We ran LDA on cubic RuScLi2O6 in Fm-3m and found that its volume per atom is 11 Å^3/atom. When trigonal InAu2PdNi in P3m1 is calculated with PET-OMat-S (machine-learned potential), the volume per atom is 18 Å^3/atom. We ran r2SCAN on rhombohedral ZnK2Rb2P2 in R-3m and found that its volume per atom is 36 Å^3/atom. When RuGe2 in Cmce is calculated with r2SCAN, the volume per atom is 16 Å^3/atom. When monoclinic MnS5F in C2 is calculated with rev-vdW-DF2, the volume per atom is 19 Å^3/atom. When LaAuO3 in Pm-3m is calculated with vdW-DF-cx, the volume per atom is 14 Å^3/atom. Measurements on LaAuO3 (Pbcm) find a volume of 15.02 Å³/atom (diffraction). When tetragonal CdSnTeSe in P4/mmm (pressurized to 2 GPa) is calculated with PBEsol, the volume per atom is 26 Å^3/atom. We ran r2SCAN+D3(BJ) on V2Se3 in C2/m (-1.6% uniaxial strain along [010]) and found that its volume per atom is 19 Å^3/atom. When orthorhombic FeTl2FCl3 in Immm is calculated with vdW-DF2 (remark: not the ground state), the volume per atom is 26 Å^3/atom. When rhombohedral Hg3CdS2Te2 in R3m is calculated with MACE-MPA-0 (machine-learned potential), the volume per atom is 32 Å^3/atom. When trigonal CoCdCsH6 in P312 is calculated with HSE06, the volume per atom is 14 Å^3/atom. We ran r2SCAN on Ti2CoN2 in I4/mmm and found that its volume per atom is 10 Å^3/atom. We ran r2SCAN+rVV10 on hexagonal Ni3Nb4 in P6/mmm and found that its volume per atom is 14 Å^3/atom. When trigonal ZrTi2Se5Te in P3m1 (biaxial ε∥ = +1.5%, (0001) plane) is calculated with rev-vdW-DF2, the volume per atom is 24 Å^3/atom. When trigonal OsMnBaO6 in P-31c is calculated with PET-OMat-S (machine-learned potential), the volume per atom is 15 Å^3/atom. We ran PET-OMAD-S+D3(BJ) (machine-learned potential) on triclinic AlInCu2S2Se2 in P1 (pressurized to 4.5 GPa) and found that its volume per atom is 19 Å^3/atom. When Sn5Ge6C in Pm is calculated with r2SCAN, the volume per atom is 25 Å^3/atom. When tetragonal AgCoLa2Mg in P4/mmm is calculated with MACE-MPA-0 (machine-learned potential), the volume per atom is 27 Å^3/atom. We ran PBEsol on monoclinic ZnPbMg2Se4 in Pm and found that its volume per atom is 27 Å^3/atom. When trigonal NbTeSe in P-3m1 is calculated with r2SCAN+D3(BJ), the volume per atom is 24 Å^3/atom. We ran HSE06 on CsCaBiBr6 in P-31c and found that its volume per atom is 44 Å^3/atom. When rhombohedral ZrSi7C3Ge5 in R3m is calculated with r2SCAN, the volume per atom is 18 Å^3/atom. When tetragonal CrAgLiO4 in I-4 (uniaxially strained by +1.2% along [001]) is calculated with PET-OMAD-S (machine-learned potential), the volume per atom is 14 Å^3/atom. When tetragonal Pt3LaB in P4mm is calculated with HSE06, the volume per atom is 17 Å^3/atom. When tetragonal In3AgP2Te2 in P-4m2 is calculated with r2SCAN, the volume per atom is 30 Å^3/atom. When C8H12S4 in P-1 (at 4.5 GPa) is calculated with r2SCAN+D3(BJ) (remark: doubtful: the cell isn't fully relaxed), the volume per atom is 9 Å^3/atom. We ran r2SCAN on Sr5TaSb3O15 in P3m1 and found that its volume per atom is 13 Å^3/atom. When triclinic C8H10FNO in P-1 is calculated with HSE06+D3, the volume per atom is 9 Å^3/atom. We ran PBEsol on monoclinic Cu4PtRh3 in P2/m and found that its volume per atom is 13 Å^3/atom. We ran r2SCAN on tetragonal AlIr3La2Si4 in P-4m2 (pressurized to 1.5 GPa) and found that its volume per atom is 18 Å^3/atom. When tetragonal Au4Ti in I4/m (uniaxially strained by +1% along [100]) is calculated with r2SCAN, the volume per atom is 17 Å^3/atom. We ran MACE-MPA-0 (machine-learned potential) on monoclinic Ga2Ni4La3 in C2/m and found that its volume per atom is 20 Å^3/atom. In experiments on it, the volume is 19.89 Å³/atom (diffraction).